{"formula": "W2V2SeTe7", "sg": "P3m1", "xc": "rev-vdW-DF2", "volume per atom [Å³/atom]": 24.6}
{"formula": "monoclinic In2Ga2NAs3", "sg": "Pm", "xc": "PBEsol", "volume per atom [Å³/atom]": 21.6}
{"formula": "T′-lanthanum cuprate", "xc": "PET-OMat-S (machine-learned potential)", "volume per atom [Å³/atom]": 14.6, "lab value": "La2CuO4 (Cmce): volume = 13.58 Å³/atom (diffraction)"}
{"formula": "gallium selenide", "case": "two-dimensional structure", "xc": "LDA", "EA [eV]": 3.88}
{"formula": "monoclinic Sn3GeO8", "sg": "C2/m", "xc": "MACE-MPA-0 (machine-learned potential)", "volume per atom [Å³/atom]": 11.8}
{"formula": "cubic perovskite SrNbO3", "sg": "Pm-3m", "case": "+2.4% biaxial strain in the (001) plane, other dimensions held", "xc": "PBEsol", "remark": "doubtful: the k-mesh, or the interpolation on it, may be too coarse", "N(E_F) [states/eV per atom]": 0.255}
{"formula": "3C-aluminum nitride", "case": "+2% (111) biaxial strain", "xc": "MEAM (force field)", "E_strained − E_unstrained [meV atom⁻¹]": 9.327, "average in-plane stress (tensile positive) [GPa]": 6.975}
{"formula": "ScBi4Mn3O12", "sg": "C2", "xc": "PBE+U", "maximum site-projected spin moment [μ_B]": 3.940}
{"formula": "CaSe2", "sg": "I4/mmm", "xc": "LDA", "remark": "without LO-TO splitting", "highest optical phonon frequency at Γ [cm-1]": 234}
{"formula": "tetragonal Fe6PtNi", "sg": "P4/mmm", "case": "+0.75% [110] uniaxial strain", "xc": "SCAN", "D(E) averaged from about 0.2 eV below to about 0.2 eV above E_F [states/eV per atom]": 0.601, "spin polarisation in the vicinity of the Fermi level [%]": -60.32, "maximum site-projected spin moment [μ_B]": 2.962}
{"formula": "monoclinic Y6ScGaN8", "sg": "C2/m", "xc": "LDA", "theoretical band gap [eV]": 0.19}
{"formula": "CuZnH4", "sg": "Cmmm", "xc": "PBE", "volume per atom [Å³/atom]": 9.0}